Crystal, Space group, System, Functional, Remark, Highest-frequency Γ mode without LO–TO splitting [cm⁻¹], experiment
Ru3HgSiGe, I4/mmm, -, HSE, without LO-TO splitting, 353, -
Pb5Se4Te, R-3m, "biaxial ε∥ = +1%, (0001) plane", GFN1-xTB (tight binding), without LO-TO splitting, 189, -
In2Al3PAs4, I-4m2, at 8 gigapascals, r²SCAN+D3(BJ), without LO-TO splitting, 456, -
Ga3AlP4, Pmm2, -, GGA-PBEsol, without LO-TO splitting, 442, -
CsIrS2, R3m, -, PET-OMAD-S (machine-learned potential), without LO-TO splitting, 344, -
Al4NSb3, I-42m, -, r²SCAN, without LO-TO splitting, 568, -
V2AlC MAX phase, P6_3/mmc, uniaxial strain ∥ [11-20]: -3%, r²SCAN, without LO-TO splitting, 730, -
TiIrAl5, P4/mmm, -, HISS, without LO-TO splitting, 377, -
SnSi3, P-6m2, uniaxial strain ∥ [0001]: +1%, r²SCAN, without LO-TO splitting, 459, -
Sc2AsSe, P4/mmm, -, PET-OMAD-S (machine-learned potential), without LO-TO splitting, 256, -
Mg3Hg2Te5, R3m, -, r²SCAN, without LO-TO splitting, 271, -
In5N2P2As, R3m, "+2.4% biaxial strain in the (0001) plane, other dimensions held", PET-MAD-S 1.6 (machine-learned potential), without LO-TO splitting, 525, -
SrC6, R-3m, -, GGA-PBEsol, without LO-TO splitting, 1463, "SrC6 (stage-1 graphite intercalation compound, P63/mmc): highest zone-centre phonon = 1510 cm⁻¹ (300 K, micro-Raman)"
ZrTiPbO2, Cmcm, -, r²SCAN, doubtful; without LO-TO splitting, 589, -
K2YO6Cl, Fm-3m, -, r²SCAN, doubtful: two programs disagree under PBEsol; without LO-TO splitting, 727, -
YScSb2, R-3m, -, r²SCAN, without LO-TO splitting, 227, -
Ni5SbTe2, I4/mmm, -, rVV10, without LO-TO splitting, 243, -
Mg3Pt2Au, P4/mmm, "biaxial ε∥ = -0.75%, (110) plane", GGA-PBEsol, without LO-TO splitting, 322, -
AgAl2Te3I, Cm, -, MACE-MPA-0 (machine-learned potential), without LO-TO splitting, 317, -
Rh2Sn3Pb, Fmm2, at 3 gigapascals, GGA-PBEsol, without LO-TO splitting, 233, -
Cu2HgSiSeS2Te, Cm, uniaxial strain ∥ [100]: -0.5%, SevenNet-l3i5 (machine-learned potential), without LO-TO splitting, 449, -
Al3N2Sb, P3m1, -, r²SCAN, without LO-TO splitting, 807, -
BaCuZnIn, R3m, -, GGA-PBEsol, without LO-TO splitting, 186, -
InGaAl2Sb4, P-4m2, -, PET-OMAD-S (machine-learned potential), without LO-TO splitting, 321, -
Al6N5P, P31m, -, PET-MAD-S 1.6+D3(BJ) (machine-learned potential), without LO-TO splitting, 740, -
HgSnSe2, P4/mmm, -, rVV10, without LO-TO splitting, 121, -
Ni2ZrGe2, I4/mmm, -, HSE, without LO-TO splitting, 303, -
SiO2, Ibam, -, HSE, without LO-TO splitting, 1224, SiO2 (P42/mnm): highest zone-centre phonon = 966.2 cm⁻¹ (Raman)
CoPdNi2N, P4/mmm, -, GGA-PBEsol, without LO-TO splitting, 590, -
Mg3Zr2Ru, P4/mmm, -, PET-OMat-S (machine-learned potential), without LO-TO splitting, 245, -
ZrNbAs, I4/mmm, on the lattice of ZrNbSb, r²SCAN, without LO-TO splitting, 218, -
KAlTe2, C2, in the unit cell of KAlSe2, r²SCAN, without LO-TO splitting, 415, -